When CoNi6Al (P4/mmm) is calculated with r²SCAN, the bulk modulus is 209 GPa.
We ran r²SCAN on the InPS4 (100) surface (I-4) and found that its surface energy is 0.32 J/m2.
When the Ti6PtGa (111) surface (Pm-3) is calculated with r²SCAN, the work function is 3.62 eV.
When the alpha-trisilicon tetranitride (10-10) surface is calculated with r²SCAN+rVV10, the surface energy is 3.20 J/m2. In experiments on Si3N4 (phase not stated), the mean surface energy is 1.8 J/m² (clean powder surface).
We ran derived from r²SCAN and from diffusion Monte Carlo on cohesion (with LDA's fixed nodes) on xenotime YPO4 (I41/amd) and found that its cohesive energy per volume by diffusion Monte Carlo is 0.546 eV/Å³.
When the (130) surface of Sm4AlSe2 (Cmcm) is calculated with r²SCAN+rVV10, the surface energy is 0.93 J/m2.
We ran G0W0 with spin-orbit coupling on Ba2WO5 (P1) and found that its theoretical band gap is 5.34 eV. When Ba2WO5 (Pnma) is measured, the band gap is 3.9 eV (powder, UV-vis diffuse reflectance).
We ran r²SCAN on Ti3Zn2O (P4132) and found that its volume is 13.2 Å³/atom.
We ran r²SCAN on InGaAsP (R3m) and found that its volume is 24.2 Å³/atom.
When Ga2AlN3 (Imm2) is calculated with AFQMC on cohesion (with the RPA's size correction), the cohesive energy by AFQMC is 4.991 eV per atom and the share of the cohesive energy that comes from correlation is 41 %.
When Ta2AuAl3 (P6_3/mmc) is calculated with r²SCAN, the energy of formation is -0.43 eV/atom.
We ran PBEsol+DMFT at 600 K, paramagnetic on GaRuO4 (P2/c) (double counting: following, bands: pbesol, kelvin: 600) and found that its paramagnet's gap by DMFT is 0.8 eV, its lasting local moment by DMFT is 2.35 μB and its instantaneous local moment by DMFT is 2.663 μB.